DFT results

- tetragonal calcium tungstate, [110]–[001] shear strain: +3.38%: r²SCAN (remark: without LO-TO splitting) highest Γ-point phonon frequency 925 1/cm [expt.: unstrained CaWO4 (scheelite, I41/a): highest zone-centre phonon 912 cm⁻¹ (quoted from earlier observation)]
- tetragonal Au1 In2 Pd1 [P4/mmm], P = 10 GPa: HSE06 (remark: without LO-TO splitting) highest Γ-point phonon frequency 173 1/cm
- monoclinic Ag1 F6 Ga1 Rb1 [C2]: HSE06 (remark: without LO-TO splitting) highest Γ-point phonon frequency 543 1/cm
- cubic F6 Fe1 La1 [Fm-3m], +0.8% equibiaxial strain in (110): PBEsol (remark: without LO-TO splitting) highest Γ-point phonon frequency 586 1/cm
- monoclinic Mo4 W5 [C2/m]: PBEsol (remark: without LO-TO splitting) highest Γ-point phonon frequency 263 1/cm
- hexagonal Br1 F2 Rb1 [P6_3/mmc]: HISS (remark: without LO-TO splitting) highest Γ-point phonon frequency 521 1/cm
- SiGe [P3m1], at 6 GPa: B3LYP (remark: without LO-TO splitting) highest Γ-point phonon frequency 437 1/cm [expt.: Si0.5Ge0.5 (diamond-type random alloy, Fd-3m): highest zone-centre phonon 490 cm⁻¹ (film, 300 K, Raman scattering)]
- cubic Mg1 Pt3 [Pm-3m]: PBEsol (remark: without LO-TO splitting) highest Γ-point phonon frequency 284 1/cm
- tetragonal Au1 Pd3 [I4/mmm], (100) plane strained biaxially by -2.25%, remaining dimensions unchanged: r²SCAN (remark: without LO-TO splitting) highest Γ-point phonon frequency 226 1/cm
- HfS [P63/mmc]: HSE06 (remark: without LO-TO splitting) highest Γ-point phonon frequency 323 1/cm
- chalcopyrite zinc tin nitride, -1% equibiaxial strain in (001): HSE06 (remark: without LO-TO splitting) highest Γ-point phonon frequency 695 1/cm
- rhombohedral silver aluminium selenide [R-3m]: r²SCAN (remark: without LO-TO splitting) highest Γ-point phonon frequency 347 1/cm
- fluorite cerium dioxide, +0.5% equibiaxial strain in (111): PBEsol (remark: without LO-TO splitting) highest Γ-point phonon frequency 432 1/cm [expt.: unstrained CeO2 (cubic fluorite, Fm-3m): highest zone-centre phonon 464 cm⁻¹ (ceramic, 300 K, Raman scattering)]
- cubic Cd3 Mg1 S4 [P-43m], -1.6% equibiaxial strain in (001): HSE06 (remark: without LO-TO splitting) highest Γ-point phonon frequency 337 1/cm
- rhombohedral Ca1 S1 Sb1 Y1 [R3m]: PET-OMAD-S (machine-learned potential) (remark: without LO-TO splitting) highest Γ-point phonon frequency 221 1/cm
- tetragonal Li1 Ni2 P2 [I4/mmm]: PET-OMat-S (machine-learned potential) (remark: without LO-TO splitting) highest Γ-point phonon frequency 483 1/cm
- monoclinic Br2 Cl4 Cs2 Ti1 [C2/m]: r²SCAN (remark: without LO-TO splitting) highest Γ-point phonon frequency 320 1/cm
- rhombohedral magnesium hexafluorostannate [R-3]: HSE06 (remark: without LO-TO splitting) highest Γ-point phonon frequency 647 1/cm
- hexagonal In2 Sb1 [P6_3/mmc], fixed In2Bi cell: PBEsol (remark: without LO-TO splitting) highest Γ-point phonon frequency 105 1/cm
- monoclinic Al3 Bi3 Cd2 Se3 Zn1 [Cm]: PBEsol (remark: without LO-TO splitting) highest Γ-point phonon frequency 332 1/cm
- tetragonal Po2 S1 Se1 Zn4 [I-4]: PET-MAD-S 1.6 (machine-learned potential) (remark: without LO-TO splitting) highest Γ-point phonon frequency 272 1/cm
- PbGeSn2S3Se [Pm]: PET-OMAD-S (machine-learned potential) (remark: without LO-TO splitting) highest Γ-point phonon frequency 223 1/cm
- hexagonal Al3 Co1 Ru2 Ti3 [P-62m]: HSE06 (remark: without LO-TO splitting) highest Γ-point phonon frequency 381 1/cm
- VPt [P4/mmm]: PBEsol+D3(BJ)-ATM (remark: without LO-TO splitting) highest Γ-point phonon frequency 245 1/cm